Computed values

At the PBEsol level, YAlN2 (P3m1) shows a Voigt–Reuss–Hill shear modulus of 42.57 GPa, a Hill-averaged Young's modulus of 115.8 GPa, an elastic stiffness coefficient c11 of 200.0 GPa, an elastic stiffness coefficient c12 of 92.69 GPa and an elastic stiffness coefficient c13 of 113.8 GPa. According to SevenNet-l3i5 (machine-learned potential), Si2CO6 (C2) has a Voigt–Reuss–Hill shear modulus of 60.57 GPa, a Hill-averaged Young's modulus of 142.1 GPa, a ν_H of 0.173, a polycrystalline longitudinal elastic wave velocity v_l of 7.377 km s⁻¹, an aggregate shear-wave velocity V_S of 4.640 km s⁻¹ and a θ_D from the mean sound velocity of 688.7 K. According to MACE-MPA-0 (machine-learned potential), NaFe2S4 (P2/m) has a Voigt–Reuss–Hill shear modulus of 19.33 GPa, a Hill-averaged Young's modulus of 50.14 GPa, a ν_H of 0.297, a polycrystalline longitudinal elastic wave velocity v_l of 4.431 km s⁻¹, an aggregate shear-wave velocity V_S of 2.382 km s⁻¹ and a θ_D from the mean sound velocity of 300.5 K. At the MACE-MPA-0 (machine-learned potential) level, TaSiC2 (P3m1) shows a Voigt–Reuss–Hill shear modulus of 33.69 GPa, a Hill-averaged Young's modulus of 95.12 GPa, an elastic stiffness coefficient c11 of 271.1 GPa, an elastic stiffness coefficient c12 of 139.7 GPa, an elastic stiffness coefficient c13 of 122.5 GPa and an elastic stiffness coefficient c33 of 301.8 GPa. According to PBE+D4, Hg2SSe (P-4m2) (remark: doubtful) has a Voigt–Reuss–Hill shear modulus of 9.82 GPa, a Hill-averaged Young's modulus of 27.70 GPa, an elastic stiffness coefficient c11 of 72.67 GPa, an elastic stiffness coefficient c12 of 34.16 GPa, an elastic stiffness coefficient c13 of 47.32 GPa and an elastic stiffness coefficient c33 of 59.15 GPa. According to r²SCAN+D3(BJ), Al4PN3 (P-43m) has a Voigt–Reuss–Hill shear modulus of 96.05 GPa, a Hill-averaged Young's modulus of 241.8 GPa, an elastic stiffness coefficient c11 of 246.8 GPa, an elastic stiffness coefficient c12 of 127.0 GPa, an elastic stiffness coefficient c44 of 131.9 GPa and a ν_H of 0.259. At the PET-OMat-S (machine-learned potential) level, YNi3 (Pm-3m) shows a Voigt–Reuss–Hill shear modulus of 54.82 GPa, a Hill-averaged Young's modulus of 142.4 GPa, an elastic stiffness coefficient c11 of 170.0 GPa, an elastic stiffness coefficient c12 of 91.80 GPa, an elastic stiffness coefficient c44 of 68.73 GPa and a ν_H of 0.299. At the SevenNet-l3i5 (machine-learned potential) level, CoZn5O6 (P3m1) shows a Voigt–Reuss–Hill shear modulus of 35.96 GPa, a Hill-averaged Young's modulus of 98.71 GPa, an elastic stiffness coefficient c11 of 179.2 GPa, an elastic stiffness coefficient c12 of 108.9 GPa, an elastic stiffness coefficient c13 of 98.51 GPa and an elastic stiffness coefficient c33 of 190.8 GPa. At the MACE-MPA-0 (machine-learned potential) level, Ba2FeNbO6 (P4/mmm) (remark: not the ground state) shows a Voigt–Reuss–Hill shear modulus of 77.56 GPa, a Hill-averaged Young's modulus of 196.0 GPa, an elastic stiffness coefficient c11 of 257.1 GPa, an elastic stiffness coefficient c12 of 92.03 GPa, an elastic stiffness coefficient c13 of 92.94 GPa and an elastic stiffness coefficient c33 of 187.1 GPa. At the MACE-MPA-0 (machine-learned potential) level, CePdSn (F-43m) shows a Voigt–Reuss–Hill shear modulus of 31.74 GPa, a Hill-averaged Young's modulus of 83.64 GPa, an elastic stiffness coefficient c11 of 135.0 GPa, an elastic stiffness coefficient c12 of 47.29 GPa, an elastic stiffness coefficient c44 of 25.51 GPa and a ν_H of 0.318. At the MACE-MPA-0 (machine-learned potential) level, Mn2Fe3PtNi4 (P4mm) shows a Voigt–Reuss–Hill shear modulus of 70.19 GPa, a Hill-averaged Young's modulus of 181.4 GPa, an elastic stiffness coefficient c11 of 238.3 GPa, an elastic stiffness coefficient c12 of 40.51 GPa, an elastic stiffness coefficient c13 of 143.5 GPa and an elastic stiffness coefficient c33 of 232.5 GPa. At the PET-OMAD-S+D3(BJ) (machine-learned potential) level, HfSiC2 (R3m) shows a Voigt–Reuss–Hill shear modulus of 53.41 GPa, a Hill-averaged Young's modulus of 145.2 GPa, an elastic stiffness coefficient c11 of 294.3 GPa, an elastic stiffness coefficient c12 of 100.5 GPa, an elastic stiffness coefficient c13 of 103.8 GPa and an elastic stiffness coefficient c33 of 346.5 GPa. At the MACE-MPA-0 (machine-learned potential) level, PtNi3In4 (R3) shows a Voigt–Reuss–Hill shear modulus of 26.56 GPa, a Hill-averaged Young's modulus of 73.47 GPa, an elastic stiffness coefficient c11 of 142.2 GPa, an elastic stiffness coefficient c12 of 84.96 GPa, an elastic stiffness coefficient c13 of 92.62 GPa and an elastic stiffness coefficient c33 of 120.2 GPa. At the ADP (force field) level, face-centered cubic Zr shows a Voigt–Reuss–Hill shear modulus of 25.32 GPa, a Hill-averaged Young's modulus of 71.14 GPa, an elastic stiffness coefficient c11 of 127.3 GPa, an elastic stiffness coefficient c12 of 123.5 GPa, an elastic stiffness coefficient c44 of 75.58 GPa and a ν_H of 0.405. As measured, Zr (P63/mmc) has a shear modulus of 34.8 GPa, a Young's modulus of 99.284 GPa and a Poisson's ratio of 0.34 (298 K). At the PBE+D3(BJ) level, zinc-blende GaP (F-43m) shows a Voigt–Reuss–Hill shear modulus of 52.93 GPa, a Hill-averaged Young's modulus of 131.0 GPa, an elastic stiffness coefficient c11 of 132.2 GPa, an elastic stiffness coefficient c12 of 58.70 GPa and an elastic stiffness coefficient c44 of 67.58 GPa. Measurements on it find a shear modulus of 55.3 GPa (isotropic average of measured elastic constants), a Young's modulus of 142.9 GPa (zincblende, isotropic polycrystal average), a C11 of 141.2 GPa (cubic ZnS structure), a C12 of 62.53 GPa (zincblende, single crystal, 300 K, n-type, 1-8e16 cm-3) and a C44 of 70.33 GPa (single crystal, 300 K). At the SevenNet-l3i5 (machine-learned potential) level, VTi2Si6 (Fmmm) shows a Voigt–Reuss–Hill shear modulus of 38.30 GPa and a Hill-averaged Young's modulus of 105.2 GPa.